PBE run on hexagonal LaCl3 (P6_3/m), under biaxial strain of +3.6% in the (0001) plane, other dimensions fixed finished: lowest optical phonon at the zone centre (negative if imaginary) = 70.45 cm⁻¹, mean electronic relative permittivity = 3.566, long-wavelength refractive index (mean over directions) = 1.889, birefringence (extraordinary less ordinary index) = 0.114 [experiment: unstrained LaCl3 (P63/m): refractive index = 1.9 (at 335 nm, at emission peak wavelength); unstrained LaCl3 (hexagonal, P63/m): electronic permittivity = 3.71 (single crystal, along c, IR reststrahlen reflection fit)]
r²SCAN run on CsCl-type LiAu (Pm-3m), under biaxial strain of +3% in the (111) plane, other dimensions fixed (remark: doubtful) finished: mean distance to the nearest neighbour = 2.667 Å, shortest distance from Li to its first shell of neighbours = 2.667 Å, longest distance from Li to its first shell of neighbours = 2.738 Å
PBE run on RhGe (rhodium germanide) (Pm-3m), under +6.75% shear between [110] and [001] finished: mean distance to the nearest neighbour = 2.585 Å, shortest distance from Rh to its first shell of neighbours = 2.585 Å, longest distance from Rh to its first shell of neighbours = 2.755 Å
PBE run on Pt3NiSi4 (platinum nickel silicide) (Pmc2_1), ε_biax = +0.75% in the (001) plane finished: volume = 14.7 Å³ per atom
SevenNet-0 (machine-learned potential) run on cubic perovskite CsCdBr3 (Pm-3m) finished: volume = 35.4 Å³ per atom [experiment: volume = 30.28 Å³/atom (diffraction)]
PBEsol run on Fe-Pd-Ni compound Fe3PdNi2 (C2/m), under biaxial strain of +2% in the (001) plane, other dimensions fixed finished: mean distance to the nearest neighbour = 2.491 Å, shortest distance from Pd to its first shell of neighbours = 2.599 Å, longest distance from Pd to its first shell of neighbours = 2.638 Å
MEAM (force field) run on 2H-SiC (P63mc), -1.2% biaxial strain in the (10-10) plane finished: lowest optical phonon at the zone centre (negative if imaginary) = 236.9 cm⁻¹
HSE06@PBE run on ordered W0.5Mo0.5Te2, 2D form finished: calculated band gap = 1.68 eV